Compound  Space group  System  Theory  Remark  Result  lab value
Mo(CH2CHCH2)Cp(CO)2 adsorbed on Mo(110) precovered with 1.7 (Cp) per nm²  -  1.75 nm² cell  r2SCAN+rVV10//rev-vdW-DF2  the same calculation in rev-vdW-DF2 missed its lab check on clean surfaces; an adsorbed state may be short-lived; it may split as it lands  shift in adsorption energy vs. the clean surface (positive if weaker) 0.05 eV  -
SiH2Cl2/C54-TiSi2(001), clean surface  -  coverage 0.64 per nm², reacted: split into SiH2 (on Si and Ti) and 2 × Cl (on Ti), 2 Si-Cl bonds opened  optB88-vdW  not checked against measurements; the thin slab distorts; the surface is metastable, as it has a lower form; other products may be lower  E_ads for reactive adsorption from the gas phase (negative if exothermic) -3.20 eV  -
Hf(OtBu)4 adsorbed on hydroxylated monoclinic HfO2(-111), with 2.3 terminal OH and 2.3 bridging OH per nm²  -  coverage 0.57 per nm², intact  rev-vdW-DF2//r2SCAN+rVV10  not checked against measurements  ΔE_ads (negative means binding) -2.24 eV  -
reaction Ru(PhEt)(chd)* → Ru(cyclo[CH2CHCHCHCHCH])(PhEt)* + H* on Ru(0001) precovered with 7.5 O per nm²  -  1.59 nm² cell, PhEt: ethylbenzene, chd: 1,3-cyclohexadiene  rev-vdW-DF2  this method missed its lab check on clean surfaces' barriers; any barrier to entering the layer is left out  apparent activation barrier, referenced to the gas-phase reactant -1.07 eV  -
tetragonal La2RhIn8  P4/mmm  -  r2SCAN  -  unit-cell parameter a 4.725 angstrom; c-axis length 12.428 angstrom  a = 4.698, c = 12.344 Å (293 K, diffraction)
amorphous InGaZnO4 (a-InGaZnO4)  -  O atom (bonded to 2 In, 1 Ga and 1 Zn; 3.01 Å from the defect) at an O vacancy holding two H (charge 0; as two H on metals; the missing O was bonded to 2 In, 1 Ga and 1 Zn; nearest metals Ga at 2.1 Å, In at 2.2 Å, Zn at 2.3 Å, In at 2.5 Å and Zn at 3.2 Å)  r2SCAN  not checked against measurements; a learned potential made the glass; with the core hole its sign may differ  ΔEB(O 1s, initial state) with respect to the pristine-film O average 0.64 eV; defect-induced initial-state shift in the O 1s binding energy of the same atom 0.05 eV  -
gas-phase dissociative ionization e⁻ + SeH(SiMe3) → SeH + SiMe3⁺ + 2 e⁻  -  -  PBE0-D3(BJ)//ωB97X-D3(BJ)  not checked against measurements  thermochemical threshold at 0 K 9.71 eV  -
low-cristobalite SiO2(101) (single-silanol coverage: 4.9 nm⁻²)  -  band of the bend of OH bonded to Hf and Si (one mode per cell) at the reacting site after the step O-H* + Hf(NEtMe)4 → O-Hf(NEtMe)3* + HNEtMe, supercell cross-section 1.6 nm²  r2SCAN+rVV10  not checked against measurements; the product may have lower forms  IR intensity per cell with the field normal to the surface 32 km/mol  -